First-principles data

| crystal | space group | case | functional | remark | result | experiment |
|---|---|---|---|---|---|---|
| WCuAl4 | Cmme | (110) surface, 4.5 Å film | r2SCAN+SOC | doubtful: it includes the strain energy of another functional's geometry | surface energy 1.5 J/m² | - |
| NaLaO2 | I41/amd | (110) surface, 8.5 Å film | HSEsol | - | theoretical band gap 2.9 eV | - |
| CaPd2P2 | I4/mmm | (100) surface, 6.2 Å film | DFT-PBEsol | - | work function 4.1 eV | - |
| ordered Cd0.75Zn0.25Se0.5Te0.5 | #8 | - | Stillinger-Weber (force field) | - | volume 29 Å³ per atom | - |
| Ge4Si3C | R3m | (11-20) surface, 5.6 Å film | DFT-r2SCAN | - | work function 4.9 eV | - |
| As2 In3 P1 (100) | #119 | d_slab = 6.4 Å | rev-vdW-DF2 | - | electron affinity 4.5 eV | - |
| Mg2SSe | R3m | neutral S vacancy (site 2 of 2), 32-atom cell | DFT (LDA) | - | theoretical widest gap near the Fermi level 1.502 eV; theoretical gap between filled and empty levels 1.502 eV | - |
| O2 Ti1 (010) | #62 | d_slab = 7.5 Å | DFT-PBE | - | surface energy 0.3 J/m² | O2 Ti1 (rutile, P42/mnm): mean surface energy = 2.2 J/m² (surface enthalpy) |
| GeC4Si3 | P3m1 | - | GFN1-xTB (tight binding) | - | volume 12 Å³ per atom | - |
| rock-salt CsH | Fm-3m | Rb substituting for Cs, 1 in 27 | DFT-PBEsol | - | lattice constant a 6.247 Å; mean distance from the doped site to its 6 nearest neighbours 3.038 Å; change in volume per atom -0.614 % | - |
| ordered In0.5Ga0.5AlSeS2 | #6 | - | PET-OMat-S (machine-learned potential) | - | transverse speed of sound in a polycrystal 1.899 km/s; elastic Debye temperature 214.4 K | - |
| ordered PbSe0.25S0.75 | #221 | - | B3PW91 | - | theoretical band gap 1.3 eV | - |
| natrite (Na2CO3) | - | - | HSE06@PBE | - | theoretical widest gap near the Fermi level 5.912 eV; theoretical gap between filled and empty levels 5.912 eV | - |
| Fe1 Ni5 O6 | #12 | Cu_Ni defect (site 1 of 3), 1/10 substitution | WC | not the ground state | density of states within about 0.4 eV of the Fermi level 0.699 states/eV per atom; spin polarisation near the Fermi level -41.22 %; net spin moment of the cell 25.06 μB; largest spin moment on one atom 3.821 μB | - |
| β-InSe | P63/mmc | Sn substituting for In, 1 in 16 | PBE+D3(BJ) | - | lattice constant a 4.049 Å; lattice constant c 16.73 Å; mean distance from the doped site to its 4 nearest neighbours 2.778 Å; change in volume per atom 0.605 % | - |
| Ga1 O3 Y1 | #155 | - | MACE-MPA-0+D3(BJ) (machine-learned potential) | - | bulk modulus 166 GPa | - |
| BiSbTe3 | - | sheet | PBE+D3(BJ) | - | electron affinity 4.4 eV | - |
| Ga1 O3 Ti1 | #161 | - | DFT (LDA) | - | density of states within about 0.4 eV of the Fermi level 0.564 states/eV per atom; spin polarisation near the Fermi level 74.33 %; largest spin moment on one atom 0.737 μB | - |
| Ga1 In1 O3 | #194 | - | DFT-PBE | - | lattice constant a 3.369 Å; lattice constant c 12.22 Å; density 6.428 g/cm³; mean distance to the nearest neighbour 2.018 Å; mean distance from In to its 6 nearest neighbours 2.218 Å | a = 3.31, c = 12.039 Å (database record of J. Inorg. Nucl. Chem. 30) |
| Ni | Fm-3m | (110) surface, 11.2 Å film | DFT-PBEsol | - | net moment 0.7 μB per atom | - |
| Ge1 Si1 W1 | #129 | O_i^0 defect, 24-atom supercell | DFT (LDA) | - | density of states within about 0.4 eV of the Fermi level 0.339 states/eV per atom | - |
| Ge1 O6 Si2 | #5 | - | HSE06@PBE | - | theoretical band gap 6.5 eV | - |
| ordered Hf0.5Zr0.5SeTe | #156 | - | DFT-PBEsol | - | density of states within about 0.4 eV of the Fermi level 0.236 states/eV per atom | - |
| Al4 Cu1 Ga1 O8 | #216 | V_O^0 defect (next to 3 Al and 1 Ga), 28-atom supercell | DFT (LDA) | - | mean outward shift of the defect site's first shell of neighbours -0.029 Å; largest shift of a host atom 0.379 Å | - |